Cl2 H1 Na1 Zn1 (Pmmm, orthorhombic) by HSE06@PBE -> calculated band gap 3.5 eV
MgSnN2 (I-42d) by vdW-DF-cx -> calculated band gap 1.0 eV; vs experiment: MgSnN2 (alloy, Fm-3m): band gap = 2.3 eV
Hg1 Mo1 Ta2 (Fm-3m, cubic) by DFT (PBE) -> calculated band gap 0.0 eV
PbTiO3 (Pm-3m), on the lattice of PbZrO3 by WC -> calculated band gap 1.5 eV
Co1 Ge1 Ni3 Si3 (Pm, monoclinic), at 3 GPa by DFT-LDA -> calculated band gap 0.0 eV
hafnium germanate (P2_1/m, monoclinic) by HSE06@PBE -> calculated band gap 5.2 eV
S1 Se1 Sn1, freestanding sheet by HSE06 hybrid DFT -> calculated band gap 1.6 eV
CaSc2ZrO6 (P21/c) by DFT (PBEsol) -> calculated band gap 3.2 eV
B1 Li1 Zn3 (P6/mmm, hexagonal), at 3 GPa by DFT (PBEsol) -> calculated band gap 0.0 eV
boron phosphate (I222, orthorhombic), uniaxial [100] strain of +3%, laterally clamped by HSE06@PBE -> calculated band gap 7.6 eV
indium(III) antimonide (P6_3/mmc, hexagonal) by HSE06 hybrid DFT -> calculated band gap 0.0 eV; vs experiment: InSb (zincblende, F-43m): band gap = 0.18 eV (298 K)
ordered InP0.5Sb0.5 (P-4m2, tetragonal), same cell size and shape as In2AsSb by HSE06 hybrid DFT -> calculated band gap 0.3 eV
ordered Ba0.5Ca0.5TiO3 (Fm-3m, cubic) by r²SCAN+SOC -> calculated band gap 2.2 eV
ordered MgGe0.5Si0.5O3 (R3, rhombohedral), (0001) biaxial strain, ε = -1.2% by HSE06@PBE -> calculated band gap 6.8 eV
Li2 S4 Sn1 Sr1 (I-42m, tetragonal), uniaxial [100] strain of -1.2% by DFT (PBEsol) -> calculated band gap 2.4 eV; vs experiment: unstrained Li2 S4 Sn1 Sr1 (I-42m): band gap = 3.1 eV (powder, optical absorption edge)
lead monoxide, freestanding sheet, under an in-plane biaxial strain of +1.5% by PBE0 -> calculated band gap 4.0 eV
O1 Pb6 (P-31c, trigonal), (0001) biaxial strain, ε = -2% by PW91 -> calculated band gap 0.0 eV
cubic barium titanium oxide, (111) biaxial strain, ε = -2% by DFT (PBE) -> calculated band gap 1.7 eV; vs experiment: unstrained BaTiO3 (Pm-3m): band gap = 3.41 eV (thermal gap from high-temperature equilibrium conductivity (above 600 C), conductivity minimum vs PO2)
rutile stannic oxide (P4_2/mnm, tetragonal), (001) biaxial strain, ε = -1% by DFT (PBEsol) (remark: doubtful) -> calculated band gap 1.1 eV; vs experiment: SnO2 (P42/mnm): band gap = 3.6 eV (n-type)
Cd1 Mg1 O3 Zn1 (Imm2, orthorhombic), uniaxial [100] strain of +1.5% by AM05 -> calculated band gap 0.8 eV
Ba2CdGeO5 (Pmm2), at 3 GPa by r2SCAN meta-GGA -> calculated band gap 0.0 eV
Al2CTe (R3m) by HSE06 hybrid DFT -> calculated band gap 0.5 eV
cubic perovskite BiAlO3 (Pm-3m), at 8 GPa by HSE06@PBE -> calculated band gap 3.1 eV
ordered Mg0.5Cd0.25Zn0.25O (Pm, monoclinic), (001) biaxial strain, ε = +2% by DFT (PBEsol) -> calculated band gap 1.1 eV
δ-tungsten mononitride by LDA+SOC -> calculated band gap 0.0 eV
hexagonal gadolinium(III) oxide, under biaxial strain of +2% in the (0001) plane, other dimensions fixed by DFT (PBEsol) -> calculated band gap 2.9 eV; vs experiment: unstrained Gd2O3 (Ia-3): band gap = 5.4 eV (at an unstated temperature)
ordered CsCdCl1.5I1.5 (P-4m2, tetragonal) by WC -> calculated band gap 0.2 eV
ordered In0.5Ga0.5 (Pm-3m, cubic) by WC -> calculated band gap 0.0 eV
vacancy-ordered double perovskite cesium hexaiodostannate(IV) by DFT (PBE) -> calculated band gap 0.3 eV
zinc telluride, uniaxial [001] strain of +1.6%, laterally clamped by GLLB-SC -> calculated band gap 1.6 eV; vs experiment: unstrained ZnTe (F-43m): band gap = 2.26 eV (298 K)
F2 La1 O2 Y1 (R3m, rhombohedral) by HSE06 hybrid DFT -> calculated band gap 6.2 eV
Fe1 Mn1 Pb2 Y2 (P-4m2, tetragonal) by RPBE -> calculated band gap 0.0 eV